{"compound": "NaO2Y", "space_group": "No. 166", "system": "sodium vacancy", "method": "r²SCAN, against HSE06's band edges", "acceptor CTL w.r.t. VBM [eV]": 1.15, "depth of the defect's deepest level from the nearer band edge [eV]": 1.15}
{"compound": "CuErH", "space_group": "No. 166", "method": "r2SCAN meta-GGA", "atomic volume [A^3/atom]": 14.7}
{"compound": "CeP", "space_group": "No. 225", "method": "r²SCAN+rVV10", "magnetic moment [Bohr magnetons per atom]": 0.44}
{"compound": "CIn2Ta2", "space_group": "No. 164", "method": "r2SCAN meta-GGA", "mass density [g cm⁻³]": 11.56, "E_coh per atom [eV/atom]": 5.90, "DOS at E_F [per eV per atom]": 0.586}
{"compound": "CNd2Os2Sn", "space_group": "No. 71", "method": "r2SCAN meta-GGA", "remark": "4f moments left out", "magnetic moment [Bohr magnetons per atom]": 0.00}
{"compound": "Si: silicon with 1 B added and 4 Si removed, in charge state −2, structure f45c5e", "method": "r2SCAN meta-GGA", "relative energy (starting structure = 0) [eV]": -1.81}
{"compound": "Ba3ScTe2S3", "space_group": "P63/mcm", "system": "(10-10) surface", "method": "r²SCAN+rVV10", "surface energy σ [J/m²]": 0.52}
{"compound": "CuPbS4Ta", "space_group": "No. 82", "method": "HSE06 hybrid DFT", "theoretical minimum direct band gap [eV]": 2.17}
{"compound": "SrSiF6", "space_group": "R-3m", "method": "an estimate of Eu²⁺'s light (r²SCAN+U ΔSCF and a learned potential's force constants)", "predicted full width at half maximum of Eu²⁺ emission at 300 K [meV]": 213}
{"compound": "H in Pd containing 10 ppm of vacancies at 125 °C", "method": "DFT (PBE)", "migration energy E_m [eV]": 0.251, "E_bind (trap) [eV]": 0.150}
{"compound": "AlB", "space_group": "P-3m1", "method": "r2SCAN meta-GGA", "formation enthalpy [eV/atom]": -0.01}
{"compound": "Ce3In", "space_group": "No. 221", "method": "DFT (PBE)", "mass density [g cm⁻³]": 7.84, "signed distance to the hull of all other phases (positive above) [meV/atom]": -31, "E_coh per atom [eV/atom]": 4.06, "DOS at E_F [per eV per atom]": 2.93}
{"compound": "NbRh5", "space_group": "No. 166", "method": "DFT (PBE)", "atomic volume [A^3/atom]": 14.5}
{"compound": "GaSb:Mg ([Mg] = 10^16.2 cm⁻³, growth temperature 700 °C, anion share 0)", "method": "Our DFT code (r²SCAN)", "log10 of the free hole concentration p in cm⁻³": 19.81, "acceptor binding energy [eV]": 0.0102, "base-10 logarithm of the compensating charge per cubic centimeter": 13.35, "thermodynamic supersaturation [eV]": -0.675}
{"compound": "MgTe4Y2", "space_group": "No. 166", "method": "r²SCAN+rVV10", "atomic volume [A^3/atom]": 32.1}
{"compound": "beta-MgCl2", "space_group": "P-3m1", "system": "(0001) surface", "method": "r²SCAN+rVV10", "surface energy σ [J/m²]": 0.10}
{"compound": "AuF6K", "space_group": "No. 148", "method": "r2SCAN meta-GGA", "magnetic moment [Bohr magnetons per atom]": 0.00}
{"compound": "defect chalcopyrite Ga2Te4Zn", "method": "r2SCAN meta-GGA", "formation enthalpy [eV/atom]": -0.47}
{"compound": "MoS2, doped with 10^20 cm⁻³ P, grown at 675 °C with anion share 1", "method": "VASP (PBEsol)", "log10 of the free hole concentration p in cm⁻³": 10.70, "acceptor binding energy [eV]": 0.0980, "common logarithm of the solubility per cubic centimeter": 11.99, "thermodynamic supersaturation [eV]": 1.48}
{"compound": "B2 ClRb", "method": "r²SCAN+rVV10", "magnetic moment [Bohr magnetons per atom]": 0.00}
{"compound": "BN", "space_group": "Fmm2", "lab value": "BN (hexagonal layered, P63/mmc): band gap = 6.08 eV (two-photon excitation spectroscopy)", "method": "HSE06 hybrid DFT", "theoretical electronic band gap [eV]": 4.68}
{"compound": "BaCuSb", "space_group": "No. 194", "method": "DFT (PBE)", "atomic volume [A^3/atom]": 29.6}
{"compound": "LaThB2C2", "space_group": "P21/m", "method": "r2SCAN meta-GGA", "atomic volume [A^3/atom]": 16.0}
{"compound": "ScNi2Si2", "space_group": "I4/mmm", "system": "(103) surface", "method": "RPBE", "DFT-RPBE adsorption energy E_ads of H [eV]": -0.23}
{"compound": "Zn3In2S4", "space_group": "P-4m2", "method": "HSE06 hybrid DFT", "theoretical minimum direct band gap [eV]": 1.60}
{"compound": "BaPt3Th2", "space_group": "No. 63", "system": "(010) face", "method": "DFT (PBE)", "surface energy σ [J/m²]": 0.19}
{"compound": "Cu/Ni(111), 160 °C, 100 Pa", "method": "VASP (RPBE)", "remark": "counted from water less hydrogen", "ΔE_O [eV]": 1.12}
{"compound": "KPdTe", "space_group": "No. 129", "system": "(101) face", "method": "r²SCAN+rVV10", "surface energy σ [J/m²]": 0.34}
{"compound": "antiperovskite Rb3AuO", "space_group": "Pm-3m", "method": "r²SCAN+rVV10", "magnetic moment [Bohr magnetons per atom]": 0.00}
{"compound": "AlDyNi", "space_group": "No. 189", "method": "r2SCAN meta-GGA", "mass density [g cm⁻³]": 7.71, "signed distance to the hull of all other phases (positive above) [meV/atom]": 7, "DOS at E_F [per eV per atom]": 0.77}
{"compound": "Cs2F4Mg", "space_group": "No. 139", "method": "r2SCAN meta-GGA", "mass density [g cm⁻³]": 4.72, "signed distance to the hull of all other phases (positive above) [meV/atom]": 3, "E_coh per atom [eV/atom]": 4.28}
{"compound": "In2O(PO4)", "space_group": "P-1", "system": "(10-2) surface", "method": "r²SCAN+rVV10", "EA (semi-local DFT) [eV]": 3.87, "ionization potential (semilocal DFT) [eV]": 6.68}